DFT results

Pb2SbVO6 (Amm2) by PBE+U → net magnetic moment μ 0.18 μB/atom
Nb2VN3 (C2/m) by r2SCAN → density of electronic states g(E) within roughly 0.4 eV on either side of the Fermi level 0.468 states/eV per atom
trigonal ordered Mg0.5Zn0.5O (P3m1), uniaxial strain ∥ [0001]: +1.6% by PBE → m_e* 0.26 m_e
orthorhombic NbTa2HfC4 (Cmmm), uniaxial strain ∥ [100]: -1.5% by LDA → calculated VBM–CBM gap 0.00 eV
Li2H2OSe (Pm) by MACE-MPA-0 (machine-learned potential) (remark: doubtful: it includes the strain energy of another functional's geometry) → enthalpy of formation -1.04 eV per atom
orthorhombic TaPb2ScO6 (Pmm2), +0.5% isotropic strain within the (001) plane by PBEsol → longest Sc–X distance (X = first-shell neighbor) 2.156 angstrom, strain component in the direction normal to (001) -0.580 %
SnSi3O8 (C2/m), +1% biaxial strain in the (100) plane by r2SCAN → volume 8.9 Å³ per atom
tetragonal ordered Ge0.25Si0.75 (P-4m2) by PBEsol → C33 145.9 GPa, C44 71.58 GPa, isotropic Poisson ratio (VRH) 0.224, theoretical Vickers hardness (H_v, empirical model) 8.954 GPa, v_L (polycrystal) 7.267 km/s, S-wave velocity of the polycrystalline material 4.335 km/s
trigonal ordered W0.25Mo0.75SSe (P3m1), under +5.4% shear between [11-20] and [1-100] by GFN1-xTB (tight binding) → strain energy per atom 9.962 meV/atom, shear stress component 3.192 GPa
cubic ordered Sn0.5Ge2.5N4 (F-43m) by PET-OMat-S (machine-learned potential) → enthalpy of formation 0.06 eV per atom
simple cubic Bi (Pm-3m) by PBE+D3 → volume 34.7 Å³ per atom [measured: Bi (R-3m): volume 35.38 Å³/atom (diffraction)]
TlInNP (R3m) by PET-MAD-S 1.6 (machine-learned potential) → enthalpy of formation 0.28 eV per atom
orthorhombic ReMo3S8 (Pmm2), (010) in-plane biaxial strain of +1.6%, no out-of-plane cell relaxation by GFN1-xTB (tight binding) (remark: doubtful: it relaxed to a cell whose proportions differ from the given one's by over 8%) → density of electronic states g(E) within roughly 0.4 eV on either side of the Fermi level 0.282 states/eV per atom, strain energy per atom 5.052 meV/atom, direction-averaged in-plane stress σ_ip (positive for tension) 2.802 GPa
rutile TiO2 (P42/mnm) by rev-vdW-DF2 → calculated smallest valence-to-conduction band gap at the same k-point 1.760 eV [measured: smallest direct gap 3.2 eV (rutile)]
monoclinic Ge2OF5 (C2/m) by SevenNet-0 (machine-learned potential) → volume 12.1 Å³ per atom
RhNiCu (I4mm), -1% biaxial strain in the (001) plane by rSCAN → net magnetic moment μ 0.53 μB/atom